First-principles data

ZnTlGaSe2Te2 in C2, no. 5 | r2SCAN | conduction-band effective mass: 0.20 m0
C4H8N10O8 in P-1, no. 2, (010)-plane biaxial strain: +1.6% | LDA (remark: doubtful) | conduction-band effective mass: 4.49 m0
strontium mercury fluoride (SrHgF4) in Cmcm, no. 63 | PBEsol | conduction-band effective mass: 0.49 m0
neptunium fluoride (NpF3) in P6_3/m, no. 176 | HISS | conduction-band effective mass: 0.67 m0
K2SiBr6 in I4/m, no. 87 | HSE06 | conduction-band effective mass: 0.50 m0
SrCdSCl2 in P2/m, no. 10 | r2SCAN+rVV10 | conduction-band effective mass: 0.28 m0
Au2HgSiSSe3 in Cm, no. 8 | PBEsol (remark: doubtful) | conduction-band effective mass: 0.36 m0
CdTaNO2 in P4mm, no. 99 | TASK | conduction-band effective mass: 0.34 m0
Na2Ta2Se3S in P3m1, no. 156 | PBEsol | conduction-band effective mass: 0.46 m0
In2SeS in Cm, no. 8 | SCAN | conduction-band effective mass: 0.28 m0
Ga4AlPN6 in R3, no. 146 | HSE06 (remark: doubtful) | conduction-band effective mass: 0.49 m0
Mg6Zn4Se2TeS7 in Pm | PBEsol | conduction-band effective mass: 0.19 m0
SrTiPb2O6 in P4mm | PBEsol | conduction-band effective mass: 0.30 m0
beryllium cadmium mercury sulfide (BeCd2HgS4) in I-42m, no. 121 | PBEsol | conduction-band effective mass: 0.15 m0
AlBN2 in P3m1 | LAK (remark: doubtful) | conduction-band effective mass: 0.50 m0
Si2H7NS in Cc, no. 9, (001)-plane biaxial strain: -0.75% | HSE06 (remark: doubtful: the cells may differ in a second way, such as a distortion that only some of them made, so their differences needn't come from the stated change) | conduction-band effective mass: 0.79 m0
InSiO3 in P-31m | PBEsol | conduction-band effective mass: 0.31 m0
Hf4SnS9Se in P3m1, no. 156, at p = 4 GPa | HSE06+D3 | conduction-band effective mass: 0.50 m0
Pb3CdSSe3 in Imm2, +2% uniaxial strain along [100], other dimensions held | r2SCAN (remark: doubtful) | conduction-band effective mass: 0.43 m0
Ag2Bi2ZrO4Se2 in I4/mmm, no. 139, (001)-plane biaxial strain: -0.75% | r2SCAN | conduction-band effective mass: 0.25 m0
magnesium nickel oxide (Mg3NiO4) in Cmmm, no. 65 | r2SCAN (remark: doubtful) | conduction-band effective mass: 1.85 m0
CaTe2O5 in C2/c, no. 15 | MS1 | conduction-band effective mass: 0.92 m0
ScZn3AlO6 in R3m, at 3 GPa | PBEsol | conduction-band effective mass: 0.33 m0
CH7N7O4 in Pc | HSE06+D3 | conduction-band effective mass: 5.97 m0
wurtzite ZnTe in P63mc, +1.5% biaxial strain in the (11-20) plane | r2SCAN | conduction-band effective mass: 0.11 m0; vs lab value: unstrained ZnTe (F-43m): electron mass = 0.13 m_e
indium gallium aluminum phosphide (In2GaAlP4) in R3m, no. 160, (0001)-plane biaxial strain: +1.6% | r2SCAN | conduction-band effective mass: 0.14 m0
barium strontium thallium selenide (BaSrTl4Se4) in P2/m, no. 10 | LDA | conduction-band effective mass: 0.41 m0
BN in P-6m2, no. 187, +1% axial strain in the [1-100] direction | HSE06 (remark: doubtful) | conduction-band effective mass: 0.73 m0
C6H6N2OSe2 in P2_1, no. 4 | r2SCAN+D3(BJ) (remark: doubtful) | conduction-band effective mass: 5.32 m0
copper manganese chloride (Cu2MnCl4) in I-4, no. 82 | TASK | conduction-band effective mass: 0.43 m0
C2H8FN4O4P in Cc, no. 9, -1.6% axial strain in the [001] direction | r2SCAN+D3(BJ) (remark: doubtful) | conduction-band effective mass: 3.36 m0
SiO2 in Cc, no. 9, (001)-plane biaxial strain: -0.75% | SCAN+rVV10 | conduction-band effective mass: 0.56 m0; vs lab value: SiO2 (amorphous): electron mass = 0.5 m_e (film, tunnelling effective mass, thermally grown thin oxide, Fowler-Nordheim tunnelling)